{"compound": "iridium ditelluride(110) slab", "space_group": "Pa-3", "measured": "IrTe2 (P-3m1): work function = 5.3 eV (single crystal, (001) face, 298 K, photoemission secondary-electron edge)", "method": "r2SCAN+rVV10", "electron work function [eV]": 4.8}
{"compound": "TiGe2O6", "space_group": "C2/c", "method": "r2SCAN", "shear modulus of elasticity [GPa]": 54, "modulus of elasticity in tension [GPa]": 137}
{"compound": "silver gallium telluride", "space_group": "Pna21", "system": "temperature: 300", "method": "derived from AMSET without the carriers' screening of phonons (r2SCAN's bands fitted to HSE06's, with spin-orbit coupling), and from the phonons' Boltzmann equation (r2SCAN)", "maximum n-type thermoelectric figure of merit at 900 K (κ_L scaled from 300 K)": 1.01}
{"compound": "Cs2GeCl2F2", "space_group": "Pnma", "method": "DD-r2SCANH with spin-orbit coupling", "calculated electronic band gap [eV]": 6.9}
{"compound": "HfNb4Mo", "space_group": "Pmma", "method": "r2SCAN", "mean atomic volume [Å³ per atom]": 18}
{"compound": "HfZr2Se6", "space_group": "P-31m", "method": "r2SCAN+rVV10", "mean atomic volume [Å³ per atom]": 25}
{"compound": "PdBe2", "space_group": "I4/mmm", "system": "spin-orbit: if heavy", "method": "r2SCAN with the coupling to phonons", "r2SCAN electronic specific heat coefficient γ, including any spin-orbit correction [mJ/(mol K²)]": 3.36}
{"compound": "Ge2B2O7", "space_group": "C2/m", "method": "DD-r2SCANH with spin-orbit coupling", "difference between the lowest direct and fundamental band gaps (E_dir − E_g) in DD-r2SCANH [eV]": 0.21}